Calculated properties

In experiments on unstrained Pt (Fm-3m), the volume is 15.08 Å³/atom (diffraction). With r2SCAN+SOC, we obtain for Pt [Fm-3m] (+0.75% biaxial strain in the (111) plane) a volume of 15 Å³/atom. With r²SCAN, we obtain for Hf2CoN [Cmcm, No. 63] (-0.8% uniaxial strain along [010]) a lowest optical phonon at the zone centre (negative if imaginary) of 30.99 cm⁻¹. Calculations on ordered Ba0.25Ca0.75Ge2 [R32, No. 155] (-4.5% uniaxial strain along [0001]) with r²SCAN (remark: without LO-TO splitting) yield a top optical phonon of 253 cm-1. Calculations on ordered LaTa0.5Nb0.5O4 [Cm, No. 8] with r2SCAN+D3(BJ) yield a computed band gap of 3.5 eV. Calculations on ordered TaNbVAs0.5P2.5 [Cm, No. 8] with SevenNet-0 (machine-learned potential) yield a bulk modulus of 163 GPa. Calculations on GeSiCSn [P3m1, No. 156] (at 5 GPa) with PBEsol+SOC yield a computed band gap of 0.0 eV. Calculations on ordered AlP0.2Sb0.8 [I-4, No. 82] with PET-OMAD-S (machine-learned potential) yield an energy of formation of -0.2 eV/atom. Calculations on TiCuZnIn [Pmmm, No. 47] with r²SCAN yield a volume of 16 Å³/atom. With WC, we obtain for CaCdF4 [I41/amd, No. 141] a shear modulus (Hill average) of 32.41 GPa, a Young's modulus (Hill average) of 87.70 GPa, a Poisson's ratio (Hill average) of 0.353, a longitudinal speed of sound in a polycrystal of 5.420 km/s and a transverse speed of sound in a polycrystal of 2.584 km/s. With GGA-PBEsol, we obtain for NiSi2P3 [Imm2, No. 44] (+2% uniaxial strain along [100]) (remark: without LO-TO splitting) a top optical phonon of 502 cm-1. Calculations on Sr2CaSnSe4 [P2/m] with PET-MAD-S 1.6 (machine-learned potential) yield an elastic Debye temperature of 276.8 K. With DFT-LDA, we obtain for Y2Ir3Ga [R-3m, No. 166] a density of states within about 0.2 eV of the Fermi level of 0.562 states/eV per atom.